Hf2S6Sn, neutral hafnium vacancy defect in a sheet, calculated in a cell of 27 atoms by GGA-PBEsol (remark: doubtful) -> electron affinity χ 5.28 eV
MoSeTe in C2/m, sheet, 2 layers by DFT-LDA -> electron affinity χ 4.23 eV
Ge4SiSn in Imm2, (010) slab, 6.2 Å layer with hydrogen surface passivation by AM05 -> electron affinity χ 3.38 eV
beta-GaSe in P63/mmc, sheet, 3 layers by PBE+D3(BJ)+SOC -> electron affinity χ 4.00 eV [measured: GaSe (phase not stated): electron affinity = 3.35 eV]
AlAs3Ga2 in P3m1, (11-20) slab, 8.1 Å thick by DFT-LDA -> electron affinity χ 4.11 eV
2H-Te2W in P63/mmc, nanosheet, thickness of 2 layers by PBE+rVV10L -> electron affinity χ 3.67 eV
AsGeSe in Pnna, nanosheet, thickness of 2 layers by PBEsol+D3(BJ) -> electron affinity χ 3.77 eV
ordered Cd0.5Zn0.5Te in I-42d, (110) slab, 4.5 Å thick by HSE06@PBE -> electron affinity χ 2.94 eV
ordered PbZr0.5Ti0.5O3 in Amm2, (010) slab, 4.0 Å thick by DFT-LDA -> electron affinity χ 3.59 eV
CK in Immm, (100) slab, 9.3 Å thick by PBE+D3(BJ) -> electron affinity χ 0.94 eV
Bi2MnTe4 in R-3m, nanosheet, thickness of 2 layers by PBE+D3(BJ) (remark: not the ground state) -> electron affinity χ 4.08 eV
epsilon-MoO3, nanosheet, thickness of 2 layers by GGA-PBEsol -> electron affinity χ 6.83 eV [measured: MoO3 (Pnma): electron affinity = 6.4 eV]
AlSb in F-43m, (110) surface, 6.5 Å film by HSE -> electron affinity χ 4.95 eV [measured: electron affinity = 3.65 eV (single crystal, (110) face, photoelectric threshold minus gap)]
Bi2S3, nanosheet by LAK -> electron affinity χ 5.09 eV
S3TaTl in Pnma, (010) slab, 7.1 Å thick by GGA-PBEsol -> electron affinity χ 3.92 eV
RbTlO in P4/nmm, (100) surface, 10.2 Å film by GGA-PBE -> electron affinity χ 2.71 eV
orthorhombic GaLaO3 in Pnma, (100) slab, 11.0 Å thick by GGA-PBE -> electron affinity χ 3.22 eV
Ge2PbSi in R3m, (11-20) slab, 4.2 Å thick by DFT-LDA -> electron affinity χ 4.46 eV
bronze-phase O2Ti, (100) slab, 11.7 Å thick by BLYP -> electron affinity χ 4.31 eV [measured: O2Ti (rutile, P42/mnm): electron affinity = 4 eV (single crystal, derived from Au barrier height, assuming effective mass 9 m0, Au Schottky barrier)]
ordered W0.5Mo0.5S2 in Cm, nanosheet, 1 layer thick by LAK -> electron affinity χ 4.07 eV
ordered Rb0.5K0.5Cl in P4/mmm, (110) slab, 6.3 Å thick by DFT-LDA -> electron affinity χ 1.43 eV
Ta2AsP, (11-20) film, about 10 Å thick, with Sb for the outermost As by HSE -> electron affinity χ 4.31 eV
fluorite CdF2 in Fm-3m, (111) surface, 9.5 Å film by revPBE+D3(BJ) -> electron affinity χ 4.93 eV [measured: CdF2 (fluorite, Fm-3m): electron affinity = 4 eV (single crystal, photoemission yield)]
CdZnO2 in R3m, (11-20) surface, 5.0 Å film by GGA-PBEsol -> electron affinity χ 4.64 eV
demicheleite-(I) (BiIS), (010) slab, 8.4 Å thick by GGA-PBEsol -> electron affinity χ 4.11 eV [measured: BiIS (Pnma): electron affinity = 4.3 eV (film, nanostructure, UPS ionisation energy minus optical gap)]
rocksalt ClK, (001) slab, 6.2 Å thick by GGA-PBE -> electron affinity χ 1.28 eV [measured: ClK (Fm-3m): electron affinity = 0.4 eV]
hexagonal-diamond Ge, (10-10) slab, 13.8 Å layer with hydrogen surface passivation by GGA-PBEsol -> electron affinity χ 3.74 eV
LaO3Y in R32, (10-10) slab, 3.5 Å thick by r2SCAN+D3(BJ)-ATM -> electron affinity χ 1.45 eV
MgO4Sn3 in Amm2, nanosheet, thickness of 2 layers by PBE+D3(BJ) (remark: doubtful) -> electron affinity χ 3.51 eV
LiNbO3-type ZnGeO3 in R3c, (11-20) surface, 5.0 Å film by GGA-PBEsol -> electron affinity χ 5.21 eV
Bi5S6Sb3Se6, nanosheet by rVV10 (remark: doubtful) -> electron affinity χ 4.75 eV
CaMgS2 in R-3m, (11-20) slab, 7.7 Å thick by HSE06@PBE -> electron affinity χ 2.16 eV